DFT results

We ran vdW-DF-cx on Ac₂NI₃ in C2/m, monoclinic and found that its volume per atom is 35 Å³ per atom.
We ran r²SCAN on Al₂AsP in P4̄m2, tetragonal and found that its volume per atom is 22 Å³ per atom.
When V₄Si in C2/c, monoclinic is calculated with r²SCAN, the volume per atom is 13 Å³ per atom.
As measured, VPO5 (Pnma) has a volume of 11.87 Å³/atom (diffraction). We ran r²SCAN on VPO5 in P-1 and found that its volume per atom is 13 Å³ per atom.
We ran r²SCAN on WAlLu₂N₅ in C2/m, monoclinic (ISPIN = 1) and found that its volume per atom is 14 Å³ per atom.
We ran r²SCAN on Co₂Nb₂BaAs₄ in Pmna, orthorhombic and found that its volume per atom is 23 Å³ per atom.
We ran r2SCAN+U on MnLaSr₂GeF₅ in P6₃mc, hexagonal and found that its volume per atom is 19 Å³ per atom.
We ran r2SCAN+U on MnNiLa₂O₆ in P1̄, triclinic and found that its volume per atom is 12 Å³ per atom.